Computed values

HSE03 gives O4S4SiSn6 (F-43m, no. 216) a calculated E_gap of 0.45 eV.

Experiment gives unstrained GeO2 (P42/mnm) a static permittivity of 14.5 (single crystal, in the basal plane, infrared reflectance). r2SCAN gives α-PbO2-type GeO2 (shear strain of +4.5% between the [010] and [100] directions) a static ε_r of 13.5.

PBEsol gives WRh4 (I4/mmm) a formation energy of -0.08 eV atom⁻¹.

LDA predicts that TiVRu2 (P4/mmm) has a cell volume per atom of 13.3 Å³/atom.

HSE06 predicts that Li3Te2 (P-3m1, no. 164) has a calculated E_gap of 0.00 eV.

r2SCAN predicts that WMoPt2 (I4/mmm) (on the lattice of WMoRh2) has a mean nearest-neighbor separation of 2.732 angstrom and an average nearest-neighbor distance at the 12-coordinate Pt site of 2.741 angstrom.

PBEsol predicts that Ag2SbTe (P-6m2, no. 187) (remark: without LO-TO splitting) has a highest-frequency Γ mode without LO–TO splitting of 168 cm⁻¹.

PBEsol gives CuGa2Pt (I-4m2, no. 119) a second-order elastic constant C13 of 114.0 GPa, a second-order elastic constant C33 of 238.6 GPa, a second-order elastic constant C44 of 39.96 GPa, a ν_VRH of 0.400, a polycrystalline P-wave velocity of 4.124 km/s and a polycrystalline transverse sound velocity of 1.685 km/s.

MVS predicts that Ta2VPd9 (P-3m1) has a net spin moment of 0.27 μB per atom.

LDA gives L21 AlCo2Fe (under biaxial strain of -2% in the (001) plane) a cell volume per atom of 10.6 Å³/atom.

HSE06 predicts that antifluorite Na2S has a calculated E_gap of 3.57 eV.

PBEsol+D3 gives AlAsSeZn (R3m, no. 160) (under biaxial strain of -1.5% in the (0001) plane) an E(ε) − E(0) of 4.790 meV atom⁻¹ and a half-trace of the in-plane stress tensor (compression negative) of -2.348 GPa.

MACE-MPA-0 (machine-learned potential) gives Mg3Rh4Ti (P4/mmm, no. 123) (remark: without LO-TO splitting) a highest-frequency Γ mode without LO–TO splitting of 329 cm⁻¹.

HSE06 gives CdPb2SSe2 (P-3m1, no. 164) a calculated E_gap of 1.09 eV.

r2SCAN+rVV10 predicts that F4MoN2 (P-1, no. 2) (uniaxial [100] strain of +1.6%, laterally clamped) has a mean nearest-neighbor separation of 1.689 angstrom, a shortest F–X distance (X in the first shell) of 1.874 angstrom and a longest F–X distance (X = first-shell neighbor) of 2.088 angstrom.

optPBE-vdW predicts that Nb5Pd (Cmmm, no. 65) (under biaxial strain of -1% in the (010) plane) has a DOS near E_F (about ±0.2 eV) of 0.912 states/eV per atom, an E(ε) − E(0) of 3.216 meV atom⁻¹ and a half-trace of the in-plane stress tensor (compression negative) of -2.527 GPa.

When ZrN (Fm-3m) is measured, the plasma energy is 8.07 eV (film, 295 K, Drude-Lorentz fit to published optical spectra). LDA predicts that rock-salt ZrN (Fm-3m) has a DOS near E_F (about ±0.2 eV) of 0.319 states/eV per atom, an average Fermi velocity of 10.52 10⁵ m/s, an unscreened plasma energy averaged over polarisation directions of 8.969 eV and a direction-averaged ρλ of 6.582 10⁻¹⁶ Ω m².

SevenNet-0 (machine-learned potential) gives CoPtSi4 (P4/mmm, no. 123) a cell volume per atom of 14.5 Å³/atom.

PBEsol predicts that Hf3InN (Pm-3m) has a polycrystalline P-wave velocity of 3.720 km/s, a polycrystalline transverse sound velocity of 1.046 km/s and a Debye characteristic temperature from elastic data of 137.3 K.

As measured, Ga3P2Sb (alloy, F-43m) has a band gap of 1.7 eV (film, spectroscopic ellipsometry). HSE06 predicts that Ga3P2Sb (I-4m2, no. 119) (at 3 GPa) has a calculated smallest direct gap of 1.349 eV.

HISS+SOC predicts that TeO2F2 (Pmm2) (on the lattice of WO2F2) has a calculated E_gap of 2.06 eV.

r2SCAN predicts that C5Si2Ta2Ti (P3m1, no. 156) (under biaxial strain of -4.5% in the (11-20) plane) has a cell volume per atom of 11.8 Å³/atom.

PBEsol0 gives Pb2Sn2SeTe3 (R3m) (+0.5% biaxial strain in the (0001) plane) (remark: doubtful: the cells may differ in a second way, such as a distortion that only some of them made, so their differences needn't come from the stated change) a calculated E_gap of 0.96 eV.

WC gives SrLaYAg (P4mm) a DOS near E_F (about ±0.2 eV) of 1.130 states/eV per atom and an average Fermi velocity of 2.774 10⁵ m/s.

SevenNet-0 (machine-learned potential) predicts that WFe5 (P-62m) (on the lattice of WNi5) has a lowest zone-center optical phonon frequency (negative if imaginary) of 113.3 cm⁻¹.

PBEsol gives CsNaO2Zn (C2/c, no. 15) a lowest zone-center optical phonon frequency (negative if imaginary) of 50.29 cm⁻¹, an average ε_∞ of 3.848 and an isotropically averaged refractive index n(λ → ∞) of 1.962.

HISS gives LaPdPt4 (F-43m, no. 216) (remark: without LO-TO splitting) a highest-frequency Γ mode without LO–TO splitting of 238 cm⁻¹.

PBEsol gives Nb3Pt2V3 (Pmm2, no. 25) a formation energy of -0.38 eV atom⁻¹.

HSE06 gives PdAu3 (I4/mmm) a calculated E_gap of 0.00 eV.

PBEsol predicts that Al2AsInP2 (P3m1, no. 156) has a second-order elastic constant C13 of 40.98 GPa, a second-order elastic constant C33 of 142.9 GPa, a second-order elastic constant C44 of 33.27 GPa, a ν_VRH of 0.282, an empirical-model Hv of 5.754 GPa and a polycrystalline P-wave velocity of 5.817 km/s.

rev-vdW-DF2 predicts that Mg4PbSe3Te2 (Cm, no. 8) (remark: doubtful: it includes the strain energy of another functional's geometry) has a formation energy of -0.92 eV atom⁻¹.

HSE06 gives ZnPt2In (Pmm2) (+1% biaxial strain in the (010) plane, other dimensions held) a lowest zone-center optical phonon frequency (negative if imaginary) of 39.16 cm⁻¹.